First-principles data

Experimentally, BiNaS2 (alloy, Fm-3m) has a band gap of 1.4 eV (nanostructure, optical absorption). Calculations on a (100)-oriented surface of BiNaS₂ (space group Fdd2, No. 43) (slab thickness = 10.2 Å) with r2SCAN yield a theoretical band gap of 1.16 eV. With LDA (VWN), we obtain for ordered W₀.₅Mo₀.₅ (space group Imma, No. 74) a theoretical band gap of 0.00 eV. With HSE06, we obtain for Zn₂BeTe₃ (space group Imm2, No. 44) a theoretical band gap of 2.75 eV. Calculations on a (110)-oriented surface of ZrTiCN (space group P4/mmm, No. 123) (slab thickness = 4.5 Å) with LDA yield a theoretical band gap of 0.00 eV. Calculations on a (11-20)-oriented surface of Al₃P₂As (space group P3m1, No. 156) (slab thickness = 3.9 Å) with HSE06 yield a theoretical band gap of 2.93 eV. With PBEsol, we obtain for a (11-20)-oriented surface of Mg₂AsI (space group P3m1, No. 156) (slab thickness = 4.1 Å) a theoretical band gap of 1.33 eV. In the lab, GaSe (P63mc) shows a band gap of 2.3 eV (film, 3 layers, 77 K, scanning tunnelling spectroscopy). With rev-vdW-DF2, we obtain for a 2D sheet of 4H-GaSe (3-layer stack) a theoretical band gap of 1.09 eV. With HSE03, we obtain for a sheet of GeSb2Se4 (space group R3m) (1 layer) a theoretical band gap of 0.22 eV. When MoSe2 (R3m) is measured, the optical gap is 1.54 eV (nanostructure, 1 layer, photoluminescence). With rev-vdW-DF2, we obtain for a 2D sheet of 3R-MoSe₂ (space group R3m, No. 160) (2-layer stack) a theoretical band gap of 1.17 eV. Calculations on a 2D sheet of In₃Se₂S (space group Cm, No. 8) (layer count 1) with LDA yield a theoretical band gap of 1.58 eV. Calculations on a 2D sheet of ordered AlTe₀.₅Se₀.₅ (space group R3m, No. 160) (4-layer stack) with HSE06 yield a theoretical band gap of 1.67 eV. Calculations on a (001)-oriented surface of ordered Ge₀.₅Si₀.₅O₂ (space group P2₁/c, No. 14) (slab thickness = 4.7 Å) with HSE06@PBE yield a theoretical band gap of 6.08 eV. Calculations on a (11-20)-oriented surface of ordered ZnS₀.₅Se₀.₅ (space group P3m1, No. 156) (slab thickness = 5.9 Å) with HSE06 yield a theoretical band gap of 3.53 eV. Calculations on ZnBi₂S₄ (space group I-42d, No. 122) with PBE0@PBE (remark: doubtful: the k-points may have missed a band edge, or a crossing of bands) yield a theoretical band gap of 2.61 eV. As measured, Cu (Fm-3m) has a band gap of 0 eV (a metal, no gap). Calculations on fcc Cu with rev-vdW-DF2 yield a theoretical band gap of 0.00 eV. Calculations on a 2D sheet of W₃NbTe₆S₂ with LDA yield a theoretical band gap of 0.00 eV.